VNiCu [Imm2, No. 44], -3% uniaxial strain along [001] | DFT-r2SCAN (remark: doubtful: the k-mesh, or the interpolation on it, may be too coarse) | density of states at the Fermi level: 0.618 states/eV per atom
MgSiO3 [Pbcn], +1.2% biaxial strain in the (001) plane | rigid-ion Morse (force field) | volume: 11.2 Å³/atom; vs expt.: unstrained MgSiO3 (Pbcn): volume = 10.76 Å³/atom (298 K, diffraction)